monoclinic Zr6MoTi2N3 [C2/m], -2% uniaxial strain along [010]
functional: hybrid DFT (HSE06)
atomic volume: 16.5 A^3/atom

rhombohedral MgPb3Se2Te2 [R3m]
functional: DFT (r2SCAN)
atomic volume: 29.9 A^3/atom

hexagonal Ag3Ru3MoTa [P-6m2]
functional: r2SCAN+D3(BJ)
atomic volume: 15.1 A^3/atom

monoclinic Pb2CsRbAs2 [C2/m]
functional: DFT (PBEsol)
remark: doubtful: it relaxed to a cell whose proportions differ from the given one's by over 8%
atomic volume: 35.3 A^3/atom

orthorhombic Al3Ni5 [Cmmm], +1% biaxial strain in the (100) plane
functional: r2SCAN+rVV10
atomic volume: 11.3 A^3/atom

ZrTe2 [R-3m], +1% biaxial strain in the (0001) plane
functional: r2SCAN+D3(BJ)
atomic volume: 32.4 A^3/atom

ZnHg2SeTe2 [P3m1]
functional: SCAN+rVV10
atomic volume: 30.1 A^3/atom

rhombohedral Pb2NaKBr6 [R3], +0.8% uniaxial strain along [1-100]
functional: BEEF-vdW
atomic volume: 38.0 A^3/atom

orthorhombic Zr6Se3S [Amm2]
functional: r2SCAN+rVV10
atomic volume: 21.0 A^3/atom

trigonal AlCuW [P3112]
functional: SevenNet-l3i5 (machine-learned potential)
atomic volume: 14.4 A^3/atom

cubic AlLiSi [F-43m]
functional: DFT (LDA)
atomic volume: 16.6 A^3/atom
observed: volume 17.38 Å³/atom (diffraction)

rhombohedral Sn2In3GeSb3 [R3]
functional: SevenNet-l3i5 (machine-learned potential)
atomic volume: 29.7 A^3/atom